Calculated properties

compound & symmetry & theory & formation energy [eV/atom] & observed \\
\hline
AlAg$_2$TlTe$_4$ & I$\bar{4}$, #82 & r²SCAN+rVV10 & -0.26 & - \\
anti-Ruddlesden-Popper Ca$_4$P$_2$O & - & r2SCAN meta-GGA & -1.91 & - \\
AgSbS & Pnma & r2SCAN meta-GGA & -0.14 & - \\
CuIrY & Pnma, #62 & r²SCAN+rVV10 & -0.49 & - \\
lanarkite-type dilead molybdate & - & r²SCAN+rVV10 & -1.82 & formation enthalpy -1.651 eV/atom (298.15 K, solution calorimetry) \\
Ru$_6$Nb$_5$Li & Immm, #71 & r2SCAN meta-GGA & -0.29 & - \\
cubic cadmium fluoride & - & r2SCAN meta-GGA & -2.50 & formation enthalpy -690 kJ/mol (298 K) \\
Sr$_3$Cs$_2$Cl$_8$ & C2/m, #12 & r²SCAN+rVV10 & -2.69 & - \\
InSbTe$_4$ & C2/m, #12 & r²SCAN+rVV10 & -0.14 & - \\
Cu$_3$GeO$_4$ & Pmn2$_1$, #31 & r2SCAN meta-GGA & -0.95 & - \\
β-cristobalite silica & I$\bar{4}$2d, #122 & HSE06 hybrid DFT & -2.93 & SiO2 (alpha quartz, P3121): formation enthalpy -910.94 kJ/mol \\
RuMnAs$_2$ & P2$_1$/m, #11 & r2SCAN meta-GGA & -0.38 & - \\